First-principles data

Compound	Symmetry	System	measured	Functional	Remark	Result
PtPdBr₈ (platinum palladium bromide)	Imm2	-	-	DFT-PBE	-	density 5.470 g/cm³; mean distance to the nearest neighbour 2.486 Å; lattice constant a 8.256 Å; lattice constant b 8.612 Å; lattice constant c 8.034 Å; mean distance from the Br site to its first shell of neighbours 2.553 Å
NiAgAl2	R3m	-	-	PET-OMat-S (machine-learned potential)	without LO-TO splitting	top optical phonon 345 cm⁻¹
CuO (cupric oxide)	P4₂/mmc	-	-	PET-OMat-S (machine-learned potential)	-	lowest optical phonon at the zone centre (negative if imaginary) 165.8 cm⁻¹
hexagonal zinc sulfide	-	(0001) in-plane biaxial strain of +2%, no out-of-plane cell relaxation	-	DFT-PBE	-	mean distance to the nearest neighbour 2.383 Å; shortest distance from Zn to its first shell of neighbours 2.383 Å; longest distance from Zn to its first shell of neighbours 2.393 Å
ZrTi₃O₈ (zirconium titanium oxide)	Cmmm	-	-	PBEsol0	-	calculated band gap 4.08 eV
willemite-II silicon nitride	I4̄3d	-	-	DFT-PBE	-	lowest optical phonon at the zone centre (negative if imaginary) 277.1 cm⁻¹
Au-In compound AuIn₄	Ccce	-1% (010) biaxial strain	-	vdW-DF2	-	density of states within about 0.2 eV of the Fermi level 0.498 states/eV per atom; mean in-plane stress, positive in tension -0.386 GPa
Ru-Rh compound RuRh	R3̄m	-2.25% (112̄0) biaxial strain	-	PET-OMat-S (machine-learned potential)	-	energy relative to the unstrained cell 27.09 meV/atom; mean in-plane stress, positive in tension -14.44 GPa
Ti₈Si₅Ge₃	C2/m	-2% (100) biaxial strain	-	DFT-PBE	-	lattice constant a 8.968 Å; lattice constant b 7.181 Å; lattice constant c 8.254 Å; density 5.107 g/cm³; mean distance to the nearest neighbour 2.593 Å; shortest distance from Ti to its first shell of neighbours 2.568 Å
NbWTe₄ (niobium tungsten telluride)	P6̄m2	ε_[11̄00] = +2%, uniaxial	-	rev-vdW-DF2	-	volume 26.2 Å³ per atom
Sr₂MnZn₂F₁₀ (strontium manganese zinc fluoride)	C2/m	-	-	PBE+U	-	largest spin moment on one atom 4.670 μB
Ca₂CdSnF₈ (calcium cadmium tin fluoride)	P4mm	-	-	DFT (LDA)	-	hole mass (harmonic mean over directions) 3.323 m_e
9R lithium	R3̄m	-	Li (Im-3m): Poisson's ratio 0.35 (298 K, Hill average of elastic constants measured by nanoindentation), transverse speed of sound 2.3 km/s (polycrystal, 295 K, ultrasonic pulse-echo), Debye temperature 344 K (calorimetric, limit T to 0 K); Li (phase not stated): longitudinal speed of sound 6030 m/s (83 K)	PET-MAD-S 1.6 (machine-learned potential)	-	elastic constant C44 5.20 GPa; Poisson's ratio (Hill average) 0.295; longitudinal speed of sound in a polycrystal 6.336 km/s; transverse speed of sound in a polycrystal 3.418 km/s; elastic Debye temperature 411.2 K
Sr₂RuNbO₆ (strontium ruthenium niobium oxide)	I4/m	(001) in-plane biaxial strain of -1.5%, no out-of-plane cell relaxation	-	DFT-PBE	-	mean distance to the nearest neighbour 2.109 Å; shortest distance from Ru to its first shell of neighbours 2.001 Å; longest distance from Ru to its first shell of neighbours 2.027 Å
Cd₄Hg₂SSe₅	P3m1	-0.8% (112̄0) biaxial strain	-	mBJ	-	calculated band gap 0.92 eV
Pb₂HfTiO₆ (lead hafnium titanium oxide)	Pmm2	-	-	DFT-PBEsol	-	energy of formation -2.53 eV per atom
wurtzite AlP	P63mc	at 4 GPa	AlP (cubic, F-43m) at ambient pressure: static permittivity 9.6	DFT-PBEsol	-	static permittivity 10.5
TiSSe	P3m1	-	-	PBE+D3(BJ)	-	volume 19.6 Å³ per atom
NiO (nickel oxide)	R3̄m	+1% (112̄0) biaxial strain	unstrained NiO (R-3m): band gap 3.5 eV (4 K, optical reflectivity)	DFT-PBEsol	-	calculated band gap 0.68 eV
Ni₆Ge₂Si	P6̄	-	-	DFT-PBEsol	-	energy of formation -0.44 eV per atom
Rb2NiTe2	Immm	-1% uniaxial strain along [010]	-	MACE-MPA-0 (machine-learned potential)	-	volume 34.7 Å³ per atom
Pb₂ZrRuO₆ (lead zirconium ruthenium oxide)	P4/mmm	-	-	DFT-PBE	-	calculated band gap 0.00 eV
wurtzite ZnSe	P63mc	-	volume 22.39 Å³/atom (diffraction)	DFT-PBEsol	-	volume 22.4 Å³ per atom
SnCdO₂ (tin cadmium oxide)	P2₁/m	-	-	PBEsol+D3(BJ)	-	volume 16.6 Å³ per atom